When AgTe (Pnma) is calculated with SCAN (remark: it relaxed far from the starting structure), the a is 19.855 Å, the lattice constant b is 8.888 Å and the lattice parameter c is 4.721 Å. Experimentally, it has a = 20.1, b = 8.882, c = 4.614 Å (diffraction, on the paper's own axes).

We ran r2SCAN+rVV10 on V$_{5}$Ge$_{3}$ (I4/mcm) and found that its a is 9.552 Å and its lattice parameter c is 4.806 Å. When it is measured, a = 9.55, c = 4.83 Å (W5Si3 type).

When tetragonal Na3PS4 (P-421c) is calculated with rev-vdW-DF2, the a is 6.918 Å and the lattice parameter c is 7.051 Å. When it is measured, a = 6.952, c = 7.076 Å (tetragonal).

When C15 Laves phase Ir$_{2}$Ce is calculated with AM05, the a is 7.511 Å. As measured, Ir2Ce (Fd-3m) has a = 7.571 Å (C15 Cu2Mg type).

When ruthenia (RuO$_{2}$) (P4$_{2}$/mnm) is calculated with optB88-vdW, the a is 4.511 Å and the lattice parameter c is 3.129 Å. When RuO2 (P42/mnm) is measured, a = 4.52, c = 3.12 Å (C4 (rutile) type).

We ran revPBE on orthorhombic iridium monosilicide and found that its a is 5.589 Å, its lattice constant b is 3.284 Å and its lattice parameter c is 6.331 Å. Experiment gives it a = 5.546 Å (powder, on the paper's own axes).

We ran DFT-LDA on Fe2P-type Pd$_{2}$Ge and found that its a is 6.653 Å and its lattice parameter c is 3.364 Å. Measurements on Pd2Ge (P-62m) find a = 6.673, c = 3.386 Å (Fe2P type).

When V2AlC MAX phase (P63/mmc) is calculated with optB88-vdW, the a is 2.908 Å and the lattice parameter c is 13.088 Å. Experimentally, it has a = 2.918 Å (powder, X-ray diffraction).

We ran RPBE on double perovskite NbYbSr$_{2}$O$_{6}$ and found that its a is 5.884 Å, its lattice constant b is 5.942 Å, its lattice parameter c is 10.187 Å and its beta is 125.05 degrees. When it is measured, a = 5.79, b = 5.817 Å (295 K, neutron powder diffraction, on the paper's own axes).

We ran optB88-vdW on orthorhombic dibarium silicate (Pnma) and found that its a is 7.526 Å, its lattice constant b is 5.810 Å and its lattice parameter c is 10.262 Å. Measurements on it find a = 7.513, b = 5.772, c = 10.225 Å (diffraction, on the paper's own axes).

We ran optB88-vdW on orthorhombic silicon(IV) selenide and found that its a is 5.960 Å, its lattice constant b is 9.606 Å and its lattice parameter c is 5.931 Å. When it is measured, a = 5.76, b = 6.03, c = 9.76 Å (diffraction, on the paper's own axes).

When KSi$_{2}$P$_{3}$ (C2/c) is calculated with LAK, the a is 10.233 Å, the lattice constant b is 10.232 Å, the lattice parameter c is 21.057 Å and the beta is 96.99 degrees.